| compound | symmetry | case | experiment | theory | remark | result |
|---|---|---|---|---|---|---|
| Hf2Pt2Se3Te5 | P1 | Fe substituting for Pt (site 2 of 2), 1 in 4 | - | r2SCAN+rVV10 | - | a 3.862 angstrom; cell length b 6.686 angstrom; c lattice constant 12.77 angstrom; mean dopant–neighbour distance over the 6 closest atoms 2.551 angstrom; ΔV/V (per-atom volumes) -0.898 % |
| In3NP2 | I-4m2 | - | - | r2SCAN | - | a 3.975 angstrom; c lattice constant 16.65 angstrom |
| Ca-In-Sn compound Ca3In12Sn | P4/mmm, tetragonal | substitutional Hg impurity at the In site (site 1 of 5), 1 in every 24 substituted | - | r2SCAN | - | a 4.651 angstrom; c lattice constant 19.22 angstrom; mean dopant–neighbour distance over the 12 closest atoms 3.310 angstrom; ΔV/V (per-atom volumes) -0.276 % |
| VRu4Ge3 (vanadium ruthenium germanide) | I4/mmm, tetragonal | - | - | r2SCAN | - | a 4.239 angstrom; c lattice constant 12.05 angstrom |
| Co-Ag-Zn compound Co2AgZn9 | P4/mmm, tetragonal | - | - | r2SCAN | - | a 3.755 angstrom; c lattice constant 11.23 angstrom |
| Ba3AlN3 | P63/m | - | - | r2SCAN | - | a 8.152 angstrom; c lattice constant 5.636 angstrom |
| beta-Mo2ZrO8 | - | - | a = 11.424, b = 7.93, c = 7.461 Å (single crystal, 293 K, single-crystal X-ray diffraction, on the paper's own axes), density = 4.771 g/cm³ (monoclinic, powder, X-ray density, X-ray diffraction) | r2SCAN | - | a 11.53 angstrom; cell length b 7.890 angstrom; c lattice constant 7.483 angstrom; D_calc 4.748 g/cm3; average nearest-neighbor distance ⟨dNN⟩ 1.831 angstrom; lattice angle β of the conventional cell 122.3 deg |
| Nb4N5 | I4/m | C substituting for N (5-fold site), 1 in 20 | - | r2SCAN | - | a 6.895 angstrom; c lattice constant 4.278 angstrom; mean dopant–neighbour distance over the 5 closest atoms 2.156 angstrom; ΔV/V (per-atom volumes) 0.409 % |
| BaSrTiNbO6 | F-43m | K substituting for Sr, 1 in 4 | - | PBEsol | - | a 7.978 angstrom; mean dopant–neighbour distance over the 12 closest atoms 2.875 angstrom; ΔV/V (per-atom volumes) -0.224 % |
| SrLaF5 (strontium lanthanum fluoride) | P4/mmm, tetragonal | - | - | HSE06 | - | a 4.051 angstrom; c lattice constant 6.209 angstrom; D_calc 5.240 g/cm3; average nearest-neighbor distance ⟨dNN⟩ 2.495 angstrom; Sr–neighbour distance averaged over the 12 closest atoms 2.761 angstrom |
| V4MnAl | P4/mmm | Zr substituting for V (next to 4 Al, 1 Mn and 9 V), 1 in 16 | - | r2SCAN | - | a 2.962 angstrom; c lattice constant 9.192 angstrom; mean dopant–neighbour distance over the 14 closest atoms 2.869 angstrom; ΔV/V (per-atom volumes) 3.193 % |
| Fe2PbP4O14 | P-1, triclinic | - | a = 4.785, b = 7.097, c = 7.851 Å (single crystal, 298 K, single-crystal X-ray diffraction, on the paper's own axes) | PBEsol | not the ground state | a 4.823 angstrom; cell length b 7.142 angstrom; c lattice constant 7.901 angstrom |
| CdZnPd2Pt2Sc2 | P-4m2, tetragonal | - | - | r2SCAN | - | a 4.207 angstrom; c lattice constant 7.417 angstrom; D_calc 11.01 g/cm3; average nearest-neighbor distance ⟨dNN⟩ 2.777 angstrom; Pt–neighbour distance averaged over the 12 closest atoms 2.862 angstrom |
| U3Pd3Sb4 | I-43d | Sn substituting for Sb, 1 in 16 | - | PBEsol | - | a 9.583 angstrom; mean dopant–neighbour distance over the 3 closest atoms 2.703 angstrom; ΔV/V (per-atom volumes) -0.129 % |
| φ-Al10Mn3 | - | - | a = 7.543, c = 7.898 Å | PBEsol | - | a 7.451 angstrom; c lattice constant 7.723 angstrom |
| Hf-Fe-Ni compound Hf3Fe2Ni | P4/mmm, tetragonal | - | - | r2SCAN | - | a 3.114 angstrom; c lattice constant 9.539 angstrom |
| U-Co compound UCo | I213, cubic | substitutional Pt impurity at the Co site, 1 in every 16 substituted | - | r2SCAN | - | a 6.293 angstrom; mean dopant–neighbour distance over the 11 closest atoms 2.828 angstrom; ΔV/V (per-atom volumes) 1.546 % |
| Co5B2Si | Fmmm, orthorhombic | - | - | r2SCAN | - | a 7.785 angstrom; cell length b 7.785 angstrom; c lattice constant 9.761 angstrom |
| diamond cubic Si | Fd-3m | Ir substituting for Si, 1 in 54 | - | r2SCAN | - | a 5.441 angstrom; mean dopant–neighbour distance over the 4 closest atoms 2.316 angstrom; ΔV/V (per-atom volumes) -0.240 % |
| chalcopyrite AlCuSe2 | - | substitutional Pd impurity at the Al site, 1 in every 10 substituted | - | r2SCAN | - | a 5.590 angstrom; c lattice constant 11.09 angstrom; mean dopant–neighbour distance over the 4 closest atoms 2.481 angstrom; ΔV/V (per-atom volumes) 0.237 % |
| Cu-Al compound Cu3Al | Pmmn, orthorhombic | substitutional Au impurity at the Al site, 1 in every 8 substituted | - | r2SCAN | - | a 4.208 angstrom; cell length b 5.163 angstrom; c lattice constant 4.488 angstrom; mean dopant–neighbour distance over the 12 closest atoms 2.630 angstrom; ΔV/V (per-atom volumes) 1.159 % |
| CaV2O6 (calcium vanadium oxide) | C2/m, monoclinic | substitutional Ta impurity at the Ca site, with 16.7% tantalum | - | PBEsol | - | a 10.30 angstrom; cell length b 3.611 angstrom; c lattice constant 7.036 angstrom; mean dopant–neighbour distance over the 6 closest atoms 2.005 angstrom; ΔV/V (per-atom volumes) -3.695 % |
| BiLa2SbTe2 | P-4m2, tetragonal | - | - | r2SCAN | - | a 4.461 angstrom; c lattice constant 9.739 angstrom |
| Ir2CaSiGe | I4mm, tetragonal | - | - | r2SCAN | - | a 4.127 angstrom; c lattice constant 10.17 angstrom; D_calc 10.07 g/cm3; average nearest-neighbor distance ⟨dNN⟩ 2.550 angstrom; separation of the closest pair of atoms 2.371 angstrom |
| Lu2Si2O7 | C2/m, monoclinic | substitutional Re impurity at the Si site, 1 in every 6 substituted | - | HSE06 | - | a 6.724 angstrom; cell length b 8.953 angstrom; c lattice constant 4.831 angstrom; mean dopant–neighbour distance over the 4 closest atoms 1.893 angstrom; ΔV/V (per-atom volumes) 2.501 % |
| Na2PtS2 (sodium platinum sulfide) | Cmc21, orthorhombic | substitutional Cl impurity at the S site (7-fold site), 1 in every 12 substituted | - | r2SCAN | - | a 3.584 angstrom; cell length b 10.37 angstrom; c lattice constant 10.84 angstrom; mean dopant–neighbour distance over the 2 closest atoms 2.624 angstrom; ΔV/V (per-atom volumes) 0.627 % |
| Ti2Nb3Ge3 (titanium niobium germanide) | P63/mcm, hexagonal | substitutional Zr impurity at the Ti site, 1 in every 8 substituted | - | r2SCAN | - | a 7.649 angstrom; c lattice constant 5.209 angstrom; mean dopant–neighbour distance over the 8 closest atoms 2.718 angstrom; ΔV/V (per-atom volumes) 1.389 % |
| Hg4SSe3 | P3m1 | Sb substituting for S, 1 in 4 | - | r2SCAN | - | a 4.344 angstrom; c lattice constant 14.34 angstrom; mean dopant–neighbour distance over the 4 closest atoms 2.710 angstrom; ΔV/V (per-atom volumes) 1.589 % |
| MgCdZnSe3 | P3m1 | - | - | r2SCAN | - | a 4.179 angstrom; c lattice constant 10.28 angstrom |
| Cu2AsO4 | I41/amd, tetragonal | substitutional Sn impurity at the As site, 1 in every 4 substituted | - | r2SCAN | - | a 5.680 angstrom; c lattice constant 9.922 angstrom; mean dopant–neighbour distance over the 4 closest atoms 1.980 angstrom; ΔV/V (per-atom volumes) 0.663 % |
| ilmenite-type SnZnO3 | R-3, rhombohedral | substitutional Nb impurity at the Zn site, 1 in every 8 substituted | - | r2SCAN | - | a 5.357 angstrom; c lattice constant 14.28 angstrom; mean dopant–neighbour distance over the 6 closest atoms 2.022 angstrom; ΔV/V (per-atom volumes) 3.803 % |
| ordered Mg0.2Cd0.8S | I-4m2, tetragonal | substitutional Se impurity at the S site (site 2 of 3), 1 in every 15 substituted | - | r2SCAN | - | a 4.142 angstrom; c lattice constant 29.19 angstrom; mean dopant–neighbour distance over the 4 closest atoms 2.635 angstrom; ΔV/V (per-atom volumes) 0.872 % |